Calculated properties

PET-OMat-S (machine-learned potential) run on Zr2CoAs2 [P63/mmc, No. 194] finished: volume per atom = 17.6 Å³/atom
HSE06 run on Rb2Al2PbSn [P4mm] (remark: doubtful) finished: density of electronic states g(E) within roughly 0.2 eV on either side of the Fermi level = 0.103 states/eV per atom
PBEsol run on PbSnGePAs [P1, No. 1] (remark: doubtful: it relaxed to a cell whose proportions differ from the given one's by over 8%) finished: B_0 = 47 GPa
MACE-MPA-0 (machine-learned potential) run on CuHfO3 [R-3, No. 148] finished: E_form = -2.30 eV atom⁻¹
r2SCAN run on ordered Cr3Sn0.5Si0.5 [R-3, No. 148] finished: volume per atom = 12.4 Å³/atom
r2SCAN run on YIn2Ga2Sb5 [Immm, No. 71] finished: volume per atom = 27.1 Å³/atom
EAM (force field) run on NiAl2 [C2/m], +1.5% biaxial strain in the (100) plane finished: E(ε) − E(0) = 4.254 meV per atom, average in-plane stress (tensile positive) = 3.263 GPa
r2SCAN run on Nb6CuAsP [P-6, No. 174], (0001) biaxial strain, ε = -1.2% finished: strain perpendicular to the (0001) plane = 1.334 %
PET-OMat-S (machine-learned potential) run on CsHg2TlTe4 [I222] finished: E_form = -0.36 eV atom⁻¹
HSE06 run on Ca2MgCu2 [Immm, No. 71] finished: volume per atom = 23.9 Å³/atom
r2SCAN run on VNi3Se4 [P-42m, No. 111] finished: volume per atom = 19.2 Å³/atom
r2SCAN run on Cu2PbS2Te [Imm2], at 1.5 GPa (remark: doubtful: it relaxed to a cell whose proportions differ from the given one's by over 8%) finished: density of electronic states g(E) within roughly 0.2 eV on either side of the Fermi level = 0.736 states/eV per atom
LC-ωPBE run on Sc2O3 [P63/mmc, No. 194], at the lattice parameters of Ga2O3 finished: calculated energy gap = 10.51 eV; vs expt.: unstrained Sc2O3 (Ia-3): band gap = 5.7 eV
LAK run on SnSi2O6 [C222, No. 21], at p = 5 GPa finished: calculated lowest direct bandgap = 4.025 eV
HSE06+D3 run on C16H11IO [P1, No. 1] finished: calculated energy gap = 3.03 eV
PET-MAD-S 1.6 (machine-learned potential) run on La4RhZn3 [Pmm2, No. 25] (remark: doubtful: it relaxed to a cell whose proportions differ from the given one's by over 8%) finished: E_form = -0.45 eV atom⁻¹
optB88-vdW run on IrAsTe [Pca21, No. 29] finished: electron band mass = 0.88 m_0
MACE-MPA-0 (machine-learned potential) run on TaCoNi2Al4 [P4/mmm, No. 123] finished: volume per atom = 13.2 Å³/atom
MACE-MPA-0+D3(BJ) (machine-learned potential) run on O [P41212, No. 92] finished: B_0 = 6 GPa; vs expt.: O2 (γ, Pm-3n): bulk modulus = 2.24 GPa (54 K, calculated from measured elastic constants)
PBEsol run on Au2In2Bi [P3m1, No. 156] finished: E_form = -0.02 eV atom⁻¹
HSE06 run on ramsdellite-type TiO2 finished: calculated energy gap = 4.13 eV; vs expt.: TiO2 (anatase, I41/amd): band gap = 3.2 eV
PBEsol+D3 run on InTeF [P-1, No. 2] (remark: doubtful: it includes the strain energy of another functional's geometry) finished: E_form = -1.22 eV atom⁻¹
r2SCAN run on Mg4NiRhPd2Sb4 [I222] finished: density of electronic states g(E) within roughly 0.4 eV on either side of the Fermi level = 0.480 states/eV per atom
r²SCAN+rVV10 run on cubic GeTe [Fm-3m], at 2 GPa finished: ν_VRH = 0.188; vs expt.: GeTe (R3m) at ambient pressure: Poisson's ratio = 0.27 (resonant ultrasound spectroscopy at room temperature)